Formula & Space group & Case & Method & Remark & Result & experiment \\
\hline
Sc5InN6 & Cmmm, no. 65 & - & r2SCAN & - & d_max from In to its first coordination shell 2.340 Å & - \\
perovskite KMgF3 & - & - & LAK & - & formation energy per atom -3.69 eV per atom & - \\
westerveldite (FeAs) & - & - & PBE & - & formation energy per atom -0.21 eV per atom & formation enthalpy = -43.51 kJ/mol (westerveldite, 298.15 K) \\
layered hexagonal AlN & - & +2.4% uniaxial strain along [0001] & PBE & - & E(ε) − E(0) 3.239 meV atom⁻¹; stress along the uniaxial loading direction (positive for tension) 4.276 GPa & - \\
ordered AlSe0.75S0.25 & P3m1, no. 156 & - & LDA & - & V/N 23.4 Å3/atom & - \\
Co3S4 & Fd-3m, no. 227 & +0.5% biaxial strain in the (001) plane & MACE-MPA-0 (machine-learned potential) & - & E(ε) − E(0) 0.488 meV atom⁻¹; direction-averaged in-plane stress σip (positive for tension) 1.083 GPa & - \\
LaIr2 & Fd-3m, no. 227 & -4.5% biaxial strain in the (001) plane & PBE & - & V/N 18.6 Å3/atom & unstrained LaIr2 (Fd-3m): volume = 18.92 Å³/atom (diffraction) \\
Ba2ZrSnO6 & P4/mmm, no. 123 & -1.5% biaxial strain in the (100) plane & WC & - & calculated bandgap 2.27 eV & unstrained BaZr0.5Sn0.5O3 (alloy, Pm-3m): band gap = 4.2 eV (UV-vis diffuse reflectance at room temperature) \\
Fe3Co2Pt & P-3m1, no. 164 & - & PBEsol & - & formation energy per atom -0.01 eV per atom & - \\
ordered Ta0.5Nb0.5O2 & P2_1/c, no. 14 & -1.5% biaxial strain in the (010) plane & PBE & - & mean density of states in a window of roughly ±0.4 eV centred on EF 0.421 states/eV per atom; E(ε) − E(0) 4.514 meV atom⁻¹; direction-averaged in-plane stress σip (positive for tension) -3.916 GPa & - \\
alpha-GeTe & - & +1.5% biaxial strain in the (0001) plane & PBEsol & - & lowest q = 0 optical phonon frequency ν_opt (minus sign if imaginary) 50.04 1/cm & - \\
4H-ZnS & - & +1.6% biaxial strain in the (0001) plane & PBE & without LO-TO splitting & maximum zone-center phonon frequency (no LO-TO splitting) 319 1/cm & unstrained ZnS (F-43m): highest zone-centre phonon = 277 cm⁻¹ (Raman scattering at room temperature) \\